First-principles data

| compound | space group | system | measured | functional | result |
|---|---|---|---|---|---|
| hexagonal NaO | P63/mmc | - | - | HSE | theoretical widest gap near the Fermi level 3.891 eV; theoretical gap between filled and empty levels 3.891 eV |
| tetragonal BaGd2PdO5 | P4/mbm | K_Ba center, substitution level 1/4 | - | r²SCAN | theoretical widest gap near the Fermi level 2.493 eV; theoretical gap between filled and empty levels 0.000 eV |
| orthorhombic HfGeSi2O8 | Immm | V_O^{0} center (next to 2 Si), 36-atom supercell | - | r²SCAN | theoretical widest gap near the Fermi level 1.279 eV; theoretical gap between filled and empty levels 1.279 eV |
| ZnAl2Se4 | P-42m | neutral Se interstitial, 56-atom cell | undoped ZnAl2Se4 (I-4): band gap = 3.52 eV (13 K, optical energy gap) | HSE | theoretical widest gap near the Fermi level 2.554 eV; theoretical gap between filled and empty levels 2.554 eV |
| trigonal ZrSn4S2Se8 | P3m1 | - | - | r2SCAN+D3(BJ)-ATM | theoretical widest gap near the Fermi level 0.868 eV; theoretical gap between filled and empty levels 0.868 eV |
| rhombohedral SrMgS2O8 | R-3 | - | - | PBE0-1/3 | theoretical widest gap near the Fermi level 9.762 eV; theoretical gap between filled and empty levels 9.762 eV |
| monoclinic CaV2O5 | P21/m | - | - | DD-r2SCANH | theoretical widest gap near the Fermi level 3.328 eV; theoretical gap between filled and empty levels 3.328 eV; largest spin moment on one atom 0.785 μB |
| monoclinic ScInGaN3 | C2/m | H_i^{0} center, 24-atom supercell | - | HSE | theoretical widest gap near the Fermi level 2.638 eV; theoretical gap between filled and empty levels 0.000 eV |
| C40 CrSi2 | P6222 | Ir substituting for Si, 1 in 18 | undoped CrSi2 (C40, P6222): band gap = 0.35 eV (single crystal) | HSE | theoretical widest gap near the Fermi level 0.404 eV; theoretical gap between filled and empty levels 0.000 eV |
| tetragonal Rb2TeBr4I2 | I4/m | V_Te^{0} center, 36-atom supercell | - | GAM | theoretical widest gap near the Fermi level 0.999 eV; theoretical gap between filled and empty levels 0.999 eV |
| orthorhombic GaS | Pnnm | - | GaS (P63/mmc): band gap = 2.53 eV | RS-DDH | theoretical widest gap near the Fermi level 2.859 eV; theoretical gap between filled and empty levels 2.859 eV |
| Hf3GeO8 | P2/m | neutral Ge-on-Hf antisite (site 2 of 2), 24-atom cell | - | HSE | theoretical widest gap near the Fermi level 3.643 eV; theoretical gap between filled and empty levels 3.643 eV |
| orthorhombic Cs2LiBi | Cmcm | As_Bi center, substitution level 1/8 | - | GW (G0W0 from r2SCAN) | theoretical widest gap near the Fermi level 1.215 eV; theoretical gap between filled and empty levels 1.215 eV |
| tetragonal Cd5SeTe4 | I-4m2 | - | Cd5SeTe4 (alloy, F-43m): band gap = 1.43 eV (photoluminescence) | SOGGA | theoretical widest gap near the Fermi level 0.494 eV; theoretical gap between filled and empty levels 0.494 eV |
| tetragonal Ba2GeTe2F2 | P-4m2 | V_F^{0} center (site 1 of 2), 28-atom supercell | - | HSE | theoretical widest gap near the Fermi level 0.809 eV; theoretical gap between filled and empty levels 0.000 eV |
| wurtzite-stannite Ag2HgSnS4 | - | Bi_Sn center, substitution level 1/4 | undoped Ag2HgSnS4 (wurtzite-stannite, Pmn21): band gap = 1.32 eV | HSE | theoretical widest gap near the Fermi level 0.512 eV; theoretical gap between filled and empty levels 0.356 eV; net spin moment of the cell 1 μB; largest spin moment on one atom 0.190 μB |